Computed values

Calculations on spinel MnFe2O4 (space group Fd-3m, #227) (start: HSE06) with G₀W₀@HSE06 yield a band gap by G0W0 from HSE06 of 2.36 eV, a least direct gap within one spin by G0W0 from HSE06 of 2.36 eV, a splitting of the conduction edge between the spins by G0W0 from HSE06 of 2.07 eV and a splitting of the valence edge between the spins by G0W0 from HSE06 of 1.06 eV. When MnFe2O4 (Fd-3m) is measured, the band gap is 1.5 eV (nanostructure, 6 nm, diffuse reflectance).